Benchmark for PuH2CP2O6 (C2/m)

Volume. Calculations give 11.69 Å³/atom with r²SCAN and 11.68 Å³/atom with r²SCAN+U. Measurements give 12.05 Å³/atom (100 K, diffraction).